First-principles data

Crystal	Symmetry	Case	Functional	Remark	Result	experiment
MgY2O4	Cmce	-	PBEsol	-	formation energy -3.30 eV per atom	-
NiAg₇	Fm-3m	-	vdW-DF2	-	electronic DOS in a window of about ±0.4 eV centered on the Fermi energy 0.348 states/eV per atom	-
KSnBi	P63mc	-	r2SCAN	-	D_calc 5.233 g/cm³; average nearest-neighbor distance ⟨dNN⟩ 3.210 Å; unit cell dimension a 4.537 Å; unit-cell edge length c 13.06 Å; average of the 3 shortest interatomic distances from the Bi site 3.000 Å	-
Sc5In2N7	C2/m	C2/m order with 33% unlike pairs	LDA	doubtful: it includes the strain energy of another functional's geometry	total energy with respect to the C2/m configuration with 38% unlike-atom pairs 0.082 meV atom⁻¹	-
MoPd4	R-3m	-	WC	-	electronic DOS in a window of about ±0.2 eV centered on the Fermi energy 1.218 states/eV per atom	-
C₂N₄O₄S₃	C2/c	under 1.5 GPa pressure	HSE06+D3	-	electron effective mass 2.93 mₑ	-
WZ aluminum arsenide	-	ε = +2% along [0001], all other strain components zero	GW (G0W0@PBE)	-	theoretical band-gap energy 2.18 eV	unstrained AlAs (F-43m): band gap = 2.23 eV
Al₂SeSCl₂	Pm	-	rev-vdW-DF2	-	theoretical band-gap energy 3.44 eV	-
LiScHfCoCu₂Al₃	Pm	-	LDA	-	electronic DOS in a window of about ±0.2 eV centered on the Fermi energy 0.629 states/eV per atom	-
MgTiFe₄	F-43m	-	PBEsol	doubtful	formation energy -0.16 eV per atom	-
Cu6S5Se	C222	-	HSE06	-	theoretical band-gap energy 0.00 eV	-
NiPtBi₃	P2₁/m	under 6 GPa pressure	r2SCAN	-	maximum distance from Pt to its first-shell neighbors 2.995 Å; volumetric change -6.958 %	-
Gd₃Cu₈Ga₄	P6₃mc	-	PBE+U	-	unit cell dimension a 8.838 Å; unit-cell edge length c 7.391 Å	-
PuTl₃	Pm-3m	-	LDA (VWN)	-	electronic DOS in a window of about ±0.4 eV centered on the Fermi energy 1.806 states/eV per atom; highest spin moment of any atom 5.224 μB	-
WIr	Cmmm	[001]–[100] shear strain: +4.5%	r2SCAN	-	average nearest-neighbor distance ⟨dNN⟩ 2.666 Å; shortest Ir–neighbor distance in the first coordination shell 2.671 Å; maximum distance from Ir to its first-shell neighbors 2.818 Å	-
ordered Pt₃In₀.₅Al₀.₅	P4/mmm	-	HSE12s	-	average volume per atom 15.3 Å^3/atom	-
Cu3AgGa2Al2Te8	C2	+1.6% biaxial strain in the (001) plane, other dimensions held	SevenNet-l3i5 (machine-learned potential)	-	energy relative to the unstrained structure 4.600 meV atom⁻¹; average in-plane normal stress (+ tensile, − compressive) 1.535 GPa	-
Pb₃ZnS₂Te₂	P3m1	-	GW (G0W0@HSE06)	-	theoretical band-gap energy 1.64 eV	-
ordered Cd₀.₅Hg₀.₅S₀.₂₅Se₀.₇₅	R3m	-	PET-MAD-S 1.6 (machine-learned potential)	-	C44 12.11 GPa; ν (Hill average) 0.374; speed of sound (longitudinal, polycrystalline) 3.231 km/s; transverse acoustic velocity vT in polycrystalline form 1.448 km/s; Debye temperature from elastic constants 159.4 K	-
MgY2Zn2Cd2	P-1	P-1 order with 43% unlike pairs	HSE03	doubtful: it includes the strain energy of another functional's geometry	ΔE relative to the C2/m configuration 16.69 meV atom⁻¹	-
NiCo2Ge2	P4/mbm	at 5 GPa	vdW-DF-C09	-	electronic DOS in a window of about ±0.2 eV centered on the Fermi energy 0.683 states/eV per atom	-
Cd₃BeS₃Se	P4/mmm	-	r2SCAN	-	589 nm reflectivity 27.19 %; index of refraction at 589 nm 3.179; optical extinction coefficient at a wavelength of 589 nm 0.008; index of refraction at 193 nm 1.463; optical extinction coefficient at a wavelength of 193 nm 2.098	-
Rb₂Cu₂TiS₄	P4₂/mcm	+0.5% (001) biaxial strain	r2SCAN	-	unit cell dimension a 5.620 Å; unit-cell edge length c 13.24 Å; D_calc 3.766 g/cm³; average nearest-neighbor distance ⟨dNN⟩ 2.561 Å; shortest Ti–neighbor distance in the first coordination shell 2.276 Å; maximum distance from Ti to its first-shell neighbors 2.276 Å	unstrained Rb2Cu2TiS4 (P42/mcm): a = 5.605, c = 13.154 Å (153 K, X-ray diffraction)
Lu2Ni8ZnAu	P-4m2	-	N12	-	formation energy -0.40 eV per atom	-